Simulation summary

Formula & Symmetry & System & Method & Remark & Theoretical band-gap energy [eV] & expt. \\
\hline
HfNbAl6 & C2/m & (010) surface, 3.9 Å film & PBE & - & 0.00 & - \\
Al$_{2}$B$_{3}$P$_{5}$ & Cm & (010) facet, t$_{film}$ = 3.4 Å & HSE06@PBE & - & 2.33 & - \\
ordered Sn$_{0.5}$Ge$_{0.5}$Sb$_{2}$Te$_{4}$ & Cm & - & HSE06@PBE & doubtful: the step to a band edge, which was taken from another method's bands, may not hold here & 0.19 & - \\
ordered CdAl$_{0.5}$Ga$_{1.5}$Se$_{4}$ & C2 & - & HSE06 & - & 2.53 & - \\
Ni$_{3}$Pd$_{2}$ & - & (100) slab, thickness ≈ 7 Å, indexed as {211} in the underlying cubic cell, Au substituted for the outermost Pd & PW91 & - & 0.00 & - \\
wurtzite InN & P63mc & - & HSE06+D3(BJ) & - & 0.57 & band gap = 0.69 eV (wurtzite, 298 K) \\
ordered YCI$_{0.5}$Br$_{0.5}$ & - & 2D slab & rSCAN & - & 0.00 & - \\
ordered Zr$_{0.5}$Hf$_{0.5}$O$_{2}$ & P2/c & (001) facet, t$_{film}$ = 10.6 Å & HSE06@PBE & - & 5.31 & - \\
InGaSe2 & P3m1 & - & HSE06@PBE & - & 1.00 & - \\
diamond cubic Si & Fd-3m & - & WC & - & 0.51 & band gap = 1.1 eV (diamond cubic) \\
ZrSn2S3Se3 & Cm & - & rev-vdW-DF2 & - & 0.24 & - \\
Al$_{2}$GaSb$_{3}$ & P3m1 & (11-20) facet, t$_{film}$ = 4.3 Å & PBEsol & - & 1.27 & - \\
PbCdTe2 & R3m & - & HSE06@PBE & - & 0.86 & - \\
Si2SnGe & P-4m2 & - & PBEsol & doubtful: the gap is so narrow that the bands may be crossed or inverted & 0.12 & - \\
Sb$_{2}$Te$_{3}$ & R-3m & 2D slab, 2-layer-thick film & HSE06 & - & 0.60 & bulk Sb2Te3 (rhombohedral, R-3m): band gap = 0.3 eV \\
half-Heusler BiNiY & - & (110) facet, t$_{film}$ = 9.0 Å & HSE06 & - & 0.31 & - \\
InPd$_{2}$Sb & Pmn2$_{1}$ & (100) facet, t$_{film}$ = 3.9 Å & r2SCAN & - & 0.00 & - \\
monoclinic NbYO$_{4}$ & - & (010) facet, t$_{film}$ = 10.9 Å & HSE06@PBE & - & 5.53 & bulk NbYO4 (monoclinic fergusonite, C2/c): band gap = 4.55 eV (powder, UV-vis diffuse reflectance) \\
Rb2SnF6 & P-3m1 & (10-10) surface, 16.1 Å film & HSE06@PBE & - & 7.56 & - \\
Mo$_{2}$WNb$_{2}$ & R-3m & (10-11) facet, t$_{film}$ = 11.3 Å & PBEsol & - & 0.00 & - \\
NbP & I4$_{1}$md & (110) facet, t$_{film}$ = 8.2 Å & PW91 & doubtful: so small a gap may close between the k-points & 0.02 & bulk NbP (non-centrosymmetric tetragonal, I41md): band gap = 0 eV (metallic, no gap) \\
ordered CrI$_{2.5}$Cl$_{0.5}$ & - & 2D slab & PBE & - & 1.23 & - \\
TlRbTe & Pnma & (010) facet, t$_{film}$ = 5.1 Å & BLYP+D3(BJ) & - & 1.61 & - \\
Ga$_{2}$Al$_{3}$YN$_{6}$ & Pmm2 & - & RPBE & - & 0.44 & - \\
zinc-blende GaSb & F-43m & - & LAK & - & 0.72 & band gap = 0.8 eV (80 K, optical absorption edge) \\
rock-salt PbTe & - & - & PBE & - & 0.76 & band gap = 0.31 eV (cubic, 298 K) \\
ordered Si$_{0.5}$Ge$_{0.5}$ & Pmma & (001) facet, H-passivated thin film, t = 22.4 Å & PBE & - & 0.72 & Si0.5Ge0.5 (alloy, amorphous): optical gap = 1.43 eV (film, hydrogenated a-Si,Ge:H, about 50 at.% Ge, magnetron sputtered, Tauc plot) \\
SnTiHf$_{2}$Pb$_{4}$O$_{12}$ & Imm2 & - & PBE & - & 2.41 & - \\
IrO$_{2}$ & P4$_{2}$/mnm & - & optB86b-vdW & - & 0.00 & band gap = 0 eV (rutile, metallic, no gap) \\
SbNbSe$_{4}$ & P2/m & 2D slab, 2-layer-thick film & PBE+D3(BJ) & - & 0.00 & - \\
K & - & (001) slab, thickness ~8 Å, Cs replacing the outermost K atoms & PBE+SOC & - & 0.00 & - \\
HfSiO$_{4}$ & Pmn2$_{1}$ & (100) facet, t$_{film}$ = 4.5 Å & HSE06@PBE & - & 4.68 & bulk HfSiO4 (amorphous): band gap = 6.0 eV \\